Simulation summary

compound & symmetry & system & experimental value & functional & result \\
\hline
orthorhombic Ta3MoSe8 & Imm2 & - & - & rev-vdW-DF2 & density of states N(E) averaged over approximately E_F ± 0.4 eV 0.613 states/eV per atom \\
hexagonal SrIr2In9 & P6/mmm & (11-20) biaxial strain, ε_∥ = +2.4%, ε_⊥ = 0 & - & PBEsol & density of states N(E) averaged over approximately E_F ± 0.4 eV 0.342 states/eV per atom; elastic strain energy 11.51 meV per atom; average of the two in-plane principal stresses (tension taken as positive) 3.018 GPa \\
rhombohedral FeAu & R-3m & FM & FeAu (P4/mmm): ordered moment 2.5 μB (film, for Fe) & OFR2 & density of states N(E) averaged over approximately E_F ± 0.4 eV 0.888 states/eV per atom; spin polarization P close to the Fermi level -68.50 %; largest on-site spin moment 2.919 μ_B \\
monoclinic AlZr5C6 & C2/m & - & - & HSE06 & density of states N(E) averaged over approximately E_F ± 0.4 eV 0.272 states/eV per atom \\
trigonal Sn3VSe3Te5 & P3m1 & at the lattice parameters of Mo3VSe3Te5 & - & BEEF-vdW & density of states N(E) averaged over approximately E_F ± 0.4 eV 0.625 states/eV per atom; spin polarization P close to the Fermi level -4.28 %; largest on-site spin moment 0.780 μ_B \\
orthorhombic MnPd5Co6 & Cmmm & - & - & HSE06 & density of states N(E) averaged over approximately E_F ± 0.4 eV 0.417 states/eV per atom; spin polarization P close to the Fermi level -47.43 %; largest on-site spin moment 4.001 μ_B \\
Sr2Fe3O3S2 & Pbam & - & ordered moment 3.6 μB (for Fe, 2 K, neutron powder diffraction) & PBEsol & density of states N(E) averaged over approximately E_F ± 0.4 eV 0.547 states/eV per atom; spin polarization P close to the Fermi level -43.69 %; largest on-site spin moment 3.197 μ_B \\
Mg4TeSeS10 & P-1 & - & - & M11-L & density of states N(E) averaged over approximately E_F ± 0.4 eV 0.286 states/eV per atom \\
Sn9Si7 & P3m1 & - & - & HSEsol & density of states N(E) averaged over approximately E_F ± 0.4 eV 0.111 states/eV per atom \\
monoclinic WAlO4 & Cm & - & - & r2SCAN & density of states N(E) averaged over approximately E_F ± 0.4 eV 0.180 states/eV per atom; energy difference ΔE with respect to the C2/m ordered configuration 146.0 meV per atom \\
monoclinic Na2VS2F & C2/m & strained +3.38% in shear between [010] and [100] & - & LDA & density of states N(E) averaged over approximately E_F ± 0.4 eV 0.458 states/eV per atom; largest on-site spin moment 1.221 μ_B \\
monoclinic Pd2BiSbAs2 & P2_1 & - & - & WC & density of states N(E) averaged over approximately E_F ± 0.4 eV 0.378 states/eV per atom \\